DFT results

## GeSc2Se2Te2 [F222, No. 22]
DFT-PBE results
average volume per atom: 27 Å³ per atom

## E-phase TiNiSi, (010) facet, 5.5 Å thick
DFT-PBE results
surface energy per unit area: 2.5 J/m^2

## δ-CsPbI3 [Pnma], (010) surface, 4.8 Å film
DFT-r2SCAN results
E_vac − E_VBM: 6.2 eV
experiment: CsPbI3 (orthorhombic perovskite, Pnma): ionisation energy 6.25 eV (film, UPS with fitted band onset)

## WMoSe2Te2 [P-6m2], Sb substituting for Mo, 1 in 4
rev-vdW-DF2 results
remark: doubtful
total magnetic moment per cell: 0.150 Bohr magnetons
largest local magnetic moment (spin contribution): 0.041 Bohr magnetons

## LiF2H [R-3m, No. 166], point defect Cd(Li), substitution level 1/16
HSE06@PBE results
theoretical largest gap near EF: 6.134 eV
theoretical energy of the lowest unoccupied state relative to the highest occupied state: 1.359 eV
total magnetic moment per cell: 1 Bohr magnetons
largest local magnetic moment (spin contribution): 0.277 Bohr magnetons

## Ru7Ir3 [P3m1]
DFT-PBEsol results
lattice constant a: 2.701 Å
unit cell dimension c: 21.44 Å

## fluorite-type nickel disilicide, (110) facet, 17.3 Å thick
DFT-r2SCAN results
work function φ: 4.7 eV
experiment: NiSi2 (Fm-3m): work function 5.03 eV

## Co3Cu2 [Immm], (001) surface, 19.0 Å film
DFT-r2SCAN results
remark: doubtful: it includes the strain energy of another functional's geometry
surface energy per unit area: 1.9 J/m^2

## Hf3N4 [I-43d], neutral N vacancy, 28-atom cell, N-rich
DFT (LDA) results
remark: doubtful: it includes the strain energy of another functional's geometry
formation energy E_f: 5.4 eV

## ordered CdTe0.25Se0.75 [P-43m, No. 215], neutral point defect V(Se), 32-site supercell, all Δμ = 0 relative to the elemental phases
vdW-DF2 results
remark: doubtful: it includes the strain energy of another functional's geometry
formation energy E_f: 1.9 eV

## Nb2W2SSe7 [Pm, No. 6]
DFT-PBEsol results
remark: doubtful: it includes the strain energy of another functional's geometry
E_f: -0.8 eV atom⁻¹

## Al4GeO8 [C2/m, No. 12], (001) facet, 15.2 Å thick
DFT-r2SCAN results
average nearest-neighbor distance ⟨dNN⟩: 1.783 Å
film thickness (nucleus to nucleus): 14.28 Å
shortest interatomic distance d_min: 1.710 Å